First-principles data

r2SCAN gives CdHgS2 (Pmc2_1, No. 26) a calculated direct band gap of 0.696 eV.
TM predicts that the (100) facet of HfN2OZr (I4mm, No. 107) (6.0 Å film) has a calculated direct band gap of 2.636 eV.
HSE06 predicts that the (010) surface of MgHg2SeTe2 (Cm) (9.0 Å film) has a calculated direct band gap of 1.897 eV.
HISS predicts that the (100) facet of H4K2Pt (P4_2/mnm, No. 136) (13.9 Å film) has a calculated direct band gap of 4.494 eV.
r2SCAN+rVV10 predicts that the (010) facet of BaCaO2 (Pnma, No. 62) (5.5 Å film) has a calculated direct band gap of 1.683 eV.
HSEsol predicts that a (0001) film of Br3La (about 11 Å thick, with I for the outermost Br) has a calculated direct band gap of 3.893 eV.
HSEsol predicts that the (11-20) surface of TaAlN2 (P3m1) (6.2 Å film) has a calculated direct band gap of 1.118 eV.
sX-LDA gives the (11-20) facet of InSbTe2 (R3m, No. 160) (4.3 Å film) a calculated direct band gap of 1.261 eV.
HISS predicts that the (110) facet of monoclinic O2Zr (P2_1/c, No. 14) (10.9 Å film) has a calculated direct band gap of 6.040 eV. Experimentally, bulk O2Zr (monoclinic, P21/c) has a smallest direct gap of 5.3 eV (electron energy loss spectroscopy).
HSE12s+SOC gives the (010) surface of La3ScO6 (Amm2) (14.0 Å film) (remark: doubtful: the cell's symmetry or starting geometry may have kept it from a lower structure) a calculated direct band gap of 3.894 eV.
HSE06+D3(BJ) gives a sheet of CaPS3 (C2/m, No. 12) (1 layer) a calculated direct band gap of 3.737 eV.
HSE06 gives KPPb (P6_3mc, No. 186) a calculated direct band gap of 0.992 eV.
HSE06 gives MoO6Si2 (C2/c, No. 15) a calculated direct band gap of 1.232 eV.
r2SCAN gives the (11-20) facet of AlGa4P5 (R3m, No. 160) (3.8 Å film) a calculated direct band gap of 2.465 eV.
HSE06 gives Cu2ZnGeS2Se2 (Pmn21) a calculated direct band gap of 1.498 eV. In experiments on Cu2ZnGeS2Se2 (alloy, I-4), the band gap is 1.69 eV (film, external quantum efficiency edge).
HSE06 gives the (010) facet of BaCaSi (Pnma, No. 62) (7.5 Å film) a calculated direct band gap of 0.474 eV.